Computed values

orthorhombic Sr<sub>2</sub>HfS<sub>4</sub> (No. 55), +1% uniaxial strain along [010] | r2SCAN (remark: without LO-TO splitting) | highest-frequency Γ mode without LO–TO splitting 336 1/cm
tetragonal PbO<sub>2</sub> (No. 141), -3% biaxial strain in the (100) plane | r2SCAN (remark: without LO-TO splitting) | highest-frequency Γ mode without LO–TO splitting 708 1/cm; vs measured: unstrained PbO2 (P42/mnm): highest zone-centre phonon 653 cm⁻¹ (Raman)